With DFT (PBE), we obtain for HfZrO4 (P-4m2) (+2.25% shear strain between [110] and [001]) a mean electron effective mass of 0.92 m_e. Calculations on monoclinic ordered Hf0.25Zr0.25Ti0.5O2 (Cm, No. 8) with DFT (r2SCAN) (remark: without LO-TO splitting) yield a highest zone-center phonon frequency of 862 cm-1. With DFT (PBE), we obtain for CuAu-ordered GaAs0.5Sb0.5 (P-4m2, No. 115) (under uniaxial strain of +1.5% in the [001] direction) a lattice constant a of 4.214 Å, a lattice constant c of 6.069 Å, a density of 5.181 g/cm³, a mean distance to the nearest neighbour of 2.568 Å, a shortest distance from Sb to its first shell of neighbours of 2.657 Å and a longest distance from Sb to its first shell of neighbours of 2.657 Å. Calculations on orthorhombic ordered Ca0.5Sr0.5TiO3 (Amm2, No. 38) (-3% (001) biaxial strain, out-of-plane dimension fixed) with PET-OMat-S (machine-learned potential) yield an energy relative to the unstrained cell of 27.82 meV/atom and a mean in-plane stress, positive in tension of -13.15 GPa. With DFT (PBE), we obtain for monoclinic ordered In0.2Ga0.4Al0.4As (Cm, No. 8) (under uniaxial strain of -1% in the [010] direction) a theoretical smallest direct gap of 0.523 eV. Calculations on tetragonal Hf2Ag (I4/mmm, No. 139) (+1.5% (001) biaxial strain) with AM05 yield a theoretical band gap of 0.0 eV. With DFT (r2SCAN), we obtain for monoclinic ordered Ba0.5Ca0.5HfO3 (Pm, No. 6) (remark: doubtful) a hole mass (harmonic mean over directions) of 1.700 m_e. Calculations on InBiOF5 (C2/m) with SevenNet-0 (machine-learned potential) yield a formation energy of -2.0 eV/atom. Calculations on trigonal TiTaAlC (P-3m1, No. 164) (+3% (0001) biaxial strain) with DFT (PBEsol) yield a lattice constant a of 3.150 Å, a lattice constant c of 13.51 Å, a density of 7.662 g/cm³, a mean distance to the nearest neighbour of 2.334 Å, a shortest distance from Ta to its first shell of neighbours of 2.184 Å and a longest distance from Ta to its first shell of neighbours of 2.184 Å. Calculations on tetragonal BaSr2Sn3O9 (P4/mmm, No. 123) (under uniaxial strain of +1.6% in the [110] direction) with HSE06@PBE yield a theoretical band gap of 2.8 eV. In experiments on Ti (Im-3m), the volume is 17.68 Å³/atom (298 K, diffraction). With GFN1-xTB (tight binding), we obtain for Ti (Im-3m) a volume of 18 Å³/atom. With r2SCAN+rVV10, we obtain for rhombohedral ScNbPTe2 (R3m, No. 160) a density of states within about 0.2 eV of the Fermi level of 0.638 states/eV per atom. With DFT (PBEsol), we obtain for NbRuAl2 (I-4m2) a lattice constant a of 3.943 Å, a lattice constant c of 7.692 Å, a density of 6.884 g/cm³ and a mean distance to the nearest neighbour of 2.754 Å. With HSE06@PBE, we obtain for trigonal Mg3STe2 (P3m1, No. 156) a theoretical band gap of 2.5 eV. Calculations on orthorhombic RuNbO4 (Cmmm, No. 65) (+2.4% (001) biaxial strain) with DFT (PBE) yield a lattice constant a of 6.858 Å, a lattice constant b of 6.896 Å, a lattice constant c of 2.987 Å, a density of 6.066 g/cm³, a mean distance to the nearest neighbour of 2.030 Å and a shortest distance from Ru to its first shell of neighbours of 2.042 Å. With MACE-MPA-0 (machine-learned potential), we obtain for MgCd2Zn2Te5 (R3m) a formation energy of -0.6 eV/atom. As measured, Cs2SiF6 (cubic, Fm-3m) at ambient pressure has a refractive index of 1.391 (at 589 nm). Calculations on cubic Cs2SiF6 (Fm-3m, No. 225) (under an applied pressure of 5 GPa) with DFT (PBE) yield a mean electronic relative permittivity of 2.233, a long-wavelength refractive index (mean over directions) of 1.494 and a birefringence (extraordinary less ordinary index) of 0.000. With PET-OMat-S (machine-learned potential), we obtain for CdMnSe2 (R3m) (remark: not the ground state) a formation energy of -0.5 eV/atom. Calculations on LiMg2 (P63/mmc) with DFT (PBEsol) yield an energy relative to the P-3m1 structure of -19.35 meV/atom. In the lab, unstrained TiO2 (anatase, I41/amd) shows a refractive index of 2.55 (in air). In the lab, unstrained TiO2 (rutile, P42/mnm) shows an electronic permittivity of 7.33 (low temperature). With DFT (PBEsol), we obtain for orthorhombic TiO2 (Pnma, No. 62) (-4.5% (001) biaxial strain, out-of-plane dimension fixed) a lowest optical phonon at the zone centre (negative if imaginary) of 68.06 cm⁻¹, a mean electronic relative permittivity of 4.478 and a long-wavelength refractive index (mean over directions) of 2.116. Calculations on an ultrathin sheet of HfTe2I2 with HSE06@PBE yield a theoretical smallest direct gap of 1.881 eV. With PBE+D3(BJ), we obtain for WMo3S4Se4 (P3m1) a hole mass (harmonic mean over directions) of 0.909 m_e. With rev-vdW-DF2, we obtain for scheelite SrWO4 (under an applied pressure of 10 GPa) a theoretical smallest direct gap of 4.458 eV. Experiment gives Ba2LaNbO6 (C2/m) a volume of 15.61 Å³/atom (300 K, diffraction). With PET-OMat-S (machine-learned potential), we obtain for monoclinic Ba2LaNbO6 (C2/m, No. 12) a volume of 17 Å³/atom.